formula	space group	system	functional	remark	result
YWN3	Ia-3, #206	-	a learned potential, on a structure that the potential relaxed and DFT didn't	-	volume by a learned potential, on a structure that it relaxed and DFT didn't 13.19 Å³ per atom; formation energy by a learned potential, on a structure that it relaxed and DFT didn't -0.980 eV per atom; energy above rivals by a learned potential, on a structure that it relaxed and DFT didn't 40 meV per atom
TiTaFeCoAs2 (1 3 0)	Pmm2, #25	spin-unpolarized	r2SCAN	-	surface energy 2.55 J/m²
NiBe	Pm-3m	(110) surface	r2SCAN	-	work function 5.22 eV
NdZrSb	I4/mmm, #139	-	r2SCAN	-	bulk modulus 79 GPa
Mg3MnO4	Cmmm	start: HSE06	spin-polarised G₀W₀@HSE06 (with r2SCAN+U's spin-orbit coupling added)	-	band gap by G0W0 from HSE06 with spin-orbit coupling 5.23 eV; splitting of the conduction edge between the spins by G0W0 from HSE06 with spin-orbit coupling 0.00 eV; margin from the conduction edge up to the lowest empty d level by G0W0 from HSE06 with spin-orbit coupling 2.04 eV
Ba12Zn12PdZrS28	I4/m, #87	-	HSEsol	-	calculated band gap 1.18 eV
Sc2Te2Se	R-3m, #166	-	a fit to the RPA's screening (on r2SCAN's bands)	-	inverse range of the screening 1.22 Å⁻¹
Sr4GeTe2 (2 1 1)	I-42d, #122	-	r2SCAN	may be polar	surface energy 0.57 J/m²
Mg2Pd5Si	Pbam	-	r2SCAN	-	bulk modulus 146 GPa
Ba15Sr8EuAs16	P1, #1	-	r2SCANh	-	magnetic moment 0.17 μB per atom
GaAlTe2	R3m, #160	-	HSE06	-	calculated band gap 1.37 eV
Li3Zn2Be2Al3S10	I-42d	-	r2SCAN	-	volume 18.4 Å³ per atom
PdAlTe2	R-3m, #166	-	r2SCAN+rVV10	-	density 6.30 g/cm³; energy above competing phases 141 meV/atom; cohesive energy 3.69 eV/atom; states at Fermi level 0.49 per eV per atom
Ca4Ta2O9	P-3c1, #165	-	a hybrid's calculation of manganese's light (HSE06 ΔSCF on r2SCAN+U's structure, scaled to measurement)	-	energy of Mn²⁺'s emission 2.01 eV
BaPtAs2	Cmcm, #63	neutral vacant barium site, Ba-rich chemical potentials	r2SCAN	-	formation energy 4.37 eV
Mg31PoTe24S8	Cm, #8	-	HSEsol	-	calculated band gap 1.67 eV